With PBE0, we obtain for PZT 50/50 [Amm2] (+2% [100] uniaxial strain, lateral dimensions fixed) a computed minimum direct energy gap of 3.989 eV.
As measured, Fe0.5Ni0.5 (alloy, Fm-3m) has a saturation moment per atom of 1.65 μB (magnetisation). Calculations on NiFe [Pm-3m] with PBEsol yield a magnetic moment per atom of 1.73 μ_B/atom.
Calculations on Sr2TiSnO6 [I4/m] ((001) biaxial strain, ε = +1%) with PBE yield a computed E_gap of 3.03 eV.
When unstrained SiC (phase not stated) is measured, the hole mass is 1 m_e (mean value). Calculations on 21R-silicon carbide ((0001) biaxial strain, ε = +0.8%) with PBE yield a hole effective mass (harmonic mean over directions) of 0.609 m₀, a strain energy of 2.337 meV atom⁻¹ and an average in-plane stress (σ_xx + σ_yy)/2 (tensile > 0) of 4.473 GPa.
Calculations on Cd2SeTe [R3m] ((0001) biaxial strain, ε = -2%) with Stillinger-Weber (force field) yield a lowest zone-centre optic mode frequency (negative when imaginary) of 62.75 cm-1.
Calculations on InBN2 [P3m1] with GW (G₀W₀@PBE) yield a computed E_gap of 1.39 eV.
Calculations on SrCuSb [P63/mmc] with PET-MAD-S 1.6 (machine-learned potential) yield a volume per atom of 26.1 A^3/atom.
Measurements on Sr2NiMoO6 (I4/m) find an ordered moment of 1.88 μB (for Ni, 20 K, neutron powder diffraction). With HSE06, we obtain for Sr2NiMoO6 [I4/m] a maximum site-projected spin moment of 1.727 μB.
Calculations on ZrNbO4 [P-4m2] with LAK yield an electronic DOS in a window of about ±0.2 eV centered on the Fermi energy of 0.661 states/eV per atom.
When unstrained RuSi (P213) is measured, the band gap is 0.31 eV (activated resistivity). With rSCAN, we obtain for B20 ruthenium monosilicide (-2.25% biaxial strain parallel to (001), zero out-of-plane strain) a computed E_gap of 0.21 eV.
When unstrained LuNi2B2C (I4/mmm) is measured, the band gap is 0 eV (a metal, no gap). Calculations on LuNi2B2C [I4/mmm] (-0.5% biaxial strain in the (110) plane) with PBE yield a computed E_gap of 0.00 eV.
With r2SCAN, we obtain for hafnium nitride [P63/mmc] (initial structure: P63/mmc) (remark: doubtful) an average v_F of 5.032 10⁵ m/s.
With r2SCAN, we obtain for ZrTiN2 [C2/m] (remark: doubtful: it includes the strain energy of another functional's geometry) a ΔE_f of -1.93 eV atom⁻¹.
Calculations on TaAlCo6 [P-6m2] with WC yield a magnetic moment per atom of 0.67 μ_B/atom.
Calculations on a nanosheet of GeBi2Te4 (biaxially strained in plane by +3%) with PBE yield a mean distance to the closest neighbouring atom of 3.071 angstrom, a separation of the outermost nuclei along the surface normal of 11.04 angstrom, a d_min(Te–first shell) of 2.902 angstrom and a maximum distance from Te to its first-shell neighbors of 3.388 angstrom.
Calculations on Co10NiCu [P3m1] with PBE yield an electronic DOS in a window of about ±0.4 eV centered on the Fermi energy of 0.955 states/eV per atom, a spin polarisation near the Fermi level of -61.58 % and a maximum site-projected spin moment of 1.699 μB.
With PBE, we obtain for Heusler Ni2CuSb an incompressibility of 149 GPa.
Calculations on Si5C7 [Amm2] (under 0.5 GPa) with rev-vdW-DF2 yield a lattice parameter along the a axis of 6.721 angstrom, a unit-cell edge length b of 2.833 angstrom, a unit cell dimension c of 16.36 angstrom, a crystallographic density D_x of 2.393 g/cc, a mean distance to the closest neighbouring atom of 1.668 angstrom and a d_min(C–first shell) of 1.437 angstrom.
Calculations on HgZn3Te4 [P3m1] (+3% biaxial strain parallel to (11-20), zero out-of-plane strain) with PBE yield a strain energy of 15.61 meV atom⁻¹ and an average in-plane stress (σ_xx + σ_yy)/2 (tensile > 0) of 2.459 GPa.
With PBE, we obtain for InGaScAlO6 [Cm] ((001) biaxial strain, ε = +2.4%) a hole effective mass (harmonic mean over directions) of 2.675 m₀.
Calculations on NaLiCu2O4 [P-1] ((010) biaxial strain, ε = +1%) with MACE-MPA-0 (machine-learned potential) yield a strain energy of 0.797 meV atom⁻¹ and an average in-plane stress (σ_xx + σ_yy)/2 (tensile > 0) of 1.121 GPa.
Calculations on Sc3GaN4 [Pmmm] (lattice parameters set to Sc3InN4 values) with rev-vdW-DF2 yield a computed E_gap of 0.57 eV.
In experiments on LaSb (Fm-3m), the Debye temperature is 211 K. With r2SCAN+D4, we obtain for rock-salt LaSb [Fm-3m] a longitudinal wave velocity of the polycrystalline aggregate of 4.038 km s⁻¹, a transverse elastic wave velocity in the polycrystal of 2.322 km s⁻¹ and an elastic Debye temperature θ_D of 234.8 K.
Calculations on TiSi2O6 [C2] with PBE yield a hole effective mass (harmonic mean over directions) of 2.622 m₀.
With PBEsol, we obtain for Sc3AlN4 [I4/mmm] a lattice parameter along the a axis of 4.410 angstrom, a unit cell dimension c of 8.705 angstrom, a crystallographic density D_x of 4.274 g/cc, a mean distance to the closest neighbouring atom of 2.147 angstrom, a d_min(N–first shell) of 2.089 angstrom and a maximum distance from N to its first-shell neighbors of 2.263 angstrom.
Calculations on LaRu2P2 [I4/mmm] ((110) biaxial strain, ε = -2.4%) with r2SCAN yield an electronic DOS in a window of about ±0.2 eV centered on the Fermi energy of 0.476 states/eV per atom, a strain energy of 19.59 meV atom⁻¹ and an average in-plane stress (σ_xx + σ_yy)/2 (tensile > 0) of -7.588 GPa.
Calculations on lithium hafnate [C2/m] (+3% biaxial strain parallel to (001), zero out-of-plane strain) with PBE yield a computed E_gap of 3.97 eV.
With rev-vdW-DF2, we obtain for MoReSe4 [P-6m2] a ΔE_f of -0.37 eV atom⁻¹.
Calculations on PtTe [P42/mmc] with LDA (remark: doubtful: it includes the strain energy of another functional's geometry) yield a ΔE_f of -0.13 eV atom⁻¹.
Calculations on WMo3Te8 [Pmm2] (+1.6% biaxial strain in the (010) plane, other dimensions held) with r2SCAN+rVV10 yield a hole effective mass (harmonic mean over directions) of 1.234 m₀.
In the lab, KAg2PS4 (I-42m) at ambient pressure shows a volume of 22.56 Å³/atom (diffraction). Calculations on KAg2PS4 [I-42m] (under 4 GPa) with PBEsol+D3 yield a volume per atom of 19.6 A^3/atom.
Calculations on Sr2ZrNbO6 [P4/m] with MACE-MPA-0 (machine-learned potential) yield an incompressibility of 146 GPa.